| Formula | Space group | System | Theory | Result | lab value |
|---|---|---|---|---|---|
| C11b MoSi2 | - | - | GGA-PBEsol | a-axis length 3.192 Å; lattice constant c 7.825 Å | a = 3.203, c = 7.887 Å (MoSi2 type) |
| orthorhombic TiNbO4 | Cmmm | - | GGA-PBE | a-axis length 6.685 Å; cell parameter along the b axis 6.826 Å; lattice constant c 2.985 Å; crystal density 4.992 g/cm³; mean nearest-neighbour distance 2.004 Å; shortest interatomic distance 1.988 Å | - |
| CdCl2-type NiCl2 | R-3m | Se substituting for Cl, under -4.5% of biaxial strain in the (0001) plane, 12.5% Se | PBE+D3(BJ) | a-axis length 3.293 Å; lattice constant c 17.62 Å; avg. dopant–NN distance (3 neighbors) 2.362 Å; volumetric strain based on volume per atom 0.052 % | - |
| monoclinic Zr2TiPtSi4 | Pm | - | GGA-PBE | a-axis length 5.040 Å; cell parameter along the b axis 3.756 Å; lattice constant c 7.133 Å; angle β between the conventional lattice vectors a and c 90.89 degrees | - |
| rhombohedral SrAg4Sb2 | R-3m | Bi-on-Sb substitution, 1 in every 8 substituted | r²SCAN | a-axis length 4.761 Å; lattice constant c 25.37 Å; avg. dopant–NN distance (10 neighbors) 3.144 Å; volumetric strain based on volume per atom 0.586 % | - |
| KLiSnN2 | P-4m2 | - | GGA-PBEsol | a-axis length 3.697 Å; lattice constant c 6.218 Å | - |
| orthorhombic LiZnSb | Cmc2_1 | In-on-Zn substitution, 1 in every 8 substituted | GGA-PBEsol | a-axis length 4.595 Å; cell parameter along the b axis 7.553 Å; lattice constant c 7.087 Å; avg. dopant–NN distance (7 neighbors) 2.954 Å; volumetric strain based on volume per atom 3.409 % | - |
| orthorhombic PtSi | Pnma | - | r²SCAN | a-axis length 5.622 Å; cell parameter along the b axis 3.612 Å; lattice constant c 5.946 Å; crystal density 12.28 g/cm³; mean nearest-neighbour distance 2.418 Å; shortest interatomic distance 2.418 Å | a = 5.61, b = 3.6, c = 5.95 Å (powder, X-ray diffraction, on the paper's own axes), density 12.394 g/cm³ (MnP type, X-ray density) |
| HfZr3O8 | Amm2 | - | GGA-PBEsol | a-axis length 3.578 Å; cell parameter along the b axis 7.154 Å; lattice constant c 10.33 Å | - |
| monoclinic Sn3S2Se4 | Cm | Sb-on-S substitution (site 1 of 2), 1 in every 6 substituted | PBE+D3(BJ) | a-axis length 13.20 Å; cell parameter along the b axis 3.842 Å; lattice constant c 8.787 Å; avg. dopant–NN distance (3 neighbors) 2.926 Å; volumetric strain based on volume per atom -0.523 % | - |
| Sn2Ge5Si | P3m1 | - | r²SCAN | a-axis length 4.145 Å; lattice constant c 13.67 Å | - |
| triclinic ordered Hf0.75Zr0.25O2 | P1 | - | GGA-PBEsol | a-axis length 5.091 Å; cell parameter along the b axis 5.172 Å; lattice constant c 5.258 Å | - |
| polar orthorhombic ZrO2 | - | F-on-O substitution (3-fold site), 6.25% F-doped | GGA-PBE | a-axis length 5.323 Å; cell parameter along the b axis 5.114 Å; lattice constant c 5.162 Å; avg. dopant–NN distance (3 neighbors) 2.259 Å; volumetric strain based on volume per atom 0.810 % | - |
| triclinic FePtNi | P1 | - | GGA-PBE | a-axis length 2.690 Å; cell parameter along the b axis 4.528 Å; lattice constant c 6.876 Å; crystal density 13.14 g/cm³; mean nearest-neighbour distance 2.551 Å; average bond length from Ni to its 12 closest atoms 2.635 Å | - |
| shandite-type Ni3Sn2S2 | - | P-on-S substitution, 12.5% P-doped | GGA-PBE | a-axis length 5.517 Å; lattice constant c 13.29 Å; avg. dopant–NN distance (3 neighbors) 2.193 Å; volumetric strain based on volume per atom -0.800 % | - |
| Sn2Si3Ge5 | Cm | Sb substituting for Sn (site 1 of 2), 1 in 6 | GGA-PBE | a-axis length 13.69 Å; cell parameter along the b axis 4.161 Å; lattice constant c 10.15 Å; avg. dopant–NN distance (4 neighbors) 2.695 Å; volumetric strain based on volume per atom 1.606 % | - |
| orthorhombic Ta2V | Fmmm | - | GGA-PBEsol | a-axis length 3.213 Å; cell parameter along the b axis 4.579 Å; lattice constant c 13.27 Å; crystal density 14.04 g/cm³; mean nearest-neighbour distance 2.658 Å; shortest interatomic distance 2.658 Å | - |
| CsHg2 | Fd-3m | Ba substituting for Cs, 1 in 8 | r²SCAN | a-axis length 9.463 Å; avg. dopant–NN distance (16 neighbors) 3.873 Å; volumetric strain based on volume per atom -2.153 % | - |
| HfZrC2 | R-3m | B substituting for C, 1 in 14 | GGA-PBEsol | a-axis length 3.288 Å; lattice constant c 16.09 Å; avg. dopant–NN distance (6 neighbors) 2.369 Å; volumetric strain based on volume per atom 0.720 % | - |
| hexagonal Co2Al5 | P6_3/mmc | - | GGA-PBEsol | a-axis length 7.624 Å; lattice constant c 7.536 Å | a = 7.672, c = 7.605 Å |
| monoclinic Ga2AlPAs2 | Pm | Si-on-P substitution (next to 2 Al and 2 Ga), 1 in every 4 substituted | GGA-PBEsol | a-axis length 6.875 Å; cell parameter along the b axis 3.963 Å; lattice constant c 9.735 Å; avg. dopant–NN distance (4 neighbors) 2.405 Å; volumetric strain based on volume per atom 0.908 % | - |
| orthorhombic TiTaAl4 | Amm2 | - | GGA-PBEsol | a-axis length 3.975 Å; cell parameter along the b axis 3.902 Å; lattice constant c 12.15 Å; crystal density 5.932 g/cm³; mean nearest-neighbour distance 2.712 Å; shortest interatomic distance 2.700 Å | - |
| Bi4Se3Te3 | Pm | - | PBE+D3(BJ) | a-axis length 11.81 Å; cell parameter along the b axis 4.230 Å; lattice constant c 12.22 Å | - |
| trigonal Pb3SSeTe | P3m1 | In-on-Pb substitution (next to 3 S and 3 Te), 1 in every 12 substituted | r²SCAN | a-axis length 4.392 Å; lattice constant c 10.73 Å; avg. dopant–NN distance (6 neighbors) 2.986 Å; volumetric strain based on volume per atom -0.991 % | - |